Simulation summary

HSE06 predicts that CuAu-ordered Ga0.5Al0.5N (-3% strain applied along the [001] axis) has a computed band gap of 4.25 eV.

rev-vdW-DF2 predicts that MgPt3O6 [Cmmm] has a computed band gap of 0.34 eV.

HSE06@PBE predicts that trigonal ordered WSe0.5Te1.5 [P3m1] has a computed band gap of 1.16 eV.

PBE predicts that hexagonal Na2BaSnO4 [P-6m2] (using the Na2PbSnO4 cell parameters) has a computed band gap of 0.00 eV.

PBE0 predicts that trigonal Al3As2Sb [P3m1] (using the Ga3As2Sb cell parameters) has a computed band gap of 2.05 eV.

GW (G0W0@PBEsol) gives calcite-type NaNO3 a computed band gap of 7.15 eV.

HSE06 predicts that SnGeBi2Sb2S8 [P2] (remark: doubtful: the step to a band edge, which was taken from another method's bands, may not hold here) has a computed band gap of 0.00 eV.

HSE06@PBE predicts that orthorhombic ordered Mg0.75Zn0.25O [Pmmm] (-3% strain applied along the [100] axis) has a computed band gap of 5.08 eV.

LDA gives CrNbS4 [Cmmm] (-2.25% biaxial strain in the (001) plane, other dimensions held) a computed band gap of 0.00 eV.

When Al0.5Ga1.5O3 (alloy, monoclinic beta, C2/m) is measured, the band gap is 5.15 eV (film, XPS energy loss onset). PBEsol gives rhombohedral ordered Al0.5Ga1.5O3 [R-3] a computed band gap of 3.25 eV.

PBE predicts that tetragonal Nb2Se5 [I4/mmm] (at 3 GPa) has a computed band gap of 0.00 eV.

GW (G0W0@PBE) predicts that cubic KNaGeF6 [F-43m] (ε_biax = -1.5% in the (001) plane) has a computed band gap of 10.44 eV.

HSEsol predicts that monoclinic HfPdS4 [P2/m] has a computed band gap of 0.55 eV.

HSE06@PBE predicts that monoclinic ordered Hf0.5Zr0.5S2 [C2/m] has a computed band gap of 1.66 eV.

In the lab, unstrained FeOCl (Pmmn) shows a band gap of 1.9 eV. revTPSS predicts that monoclinic FeOCl [P2/c] (+1% strain applied along the [100] axis) has a computed band gap of 0.33 eV.

In experiments on unstrained Ga2O3 (α, corundum, R-3c), the band gap is 5.1 eV. LDA predicts that α-Ga2O3 [R-3c] (-2% strain applied along the [0001] axis) has a computed band gap of 2.82 eV.

PBE predicts that HfZrO4 [Pc] (+0.5% biaxial strain in the (100) plane) has a computed band gap of 3.97 eV.

Experimentally, LiBr (Fm-3m) has a band gap of 7.9 eV. GW (G0W0@PBE) predicts that rock-salt LiBr [Fm-3m] has a computed band gap of 7.27 eV.

PBEsol gives tetragonal Ca2TiVO6 [P4/mmm] (at 3 GPa) a computed band gap of 0.00 eV.

RPBE gives orthorhombic HfWO5 [Pmn2_1] a computed band gap of 1.04 eV.

PBE+rVV10L gives cubic YFeNi4O8 [F-43m] a computed band gap of 0.00 eV.

Experiment gives unstrained PbSe (Fm-3m) a band gap of 0.28 eV (direct). HSE06 gives rock-salt PbSe [Fm-3m] (+1.6% biaxial strain in the (001) plane, other dimensions held) a computed band gap of 0.98 eV.

HSE06@PBE predicts that Ga2AlSb3 [P3m1] has a computed band gap of 1.06 eV.

Experiment gives SiO2 (P3221) a band gap of 9.0 eV (quartz, approximate). LDA gives alpha-quartz SiO2 [P3_221] a computed band gap of 5.46 eV.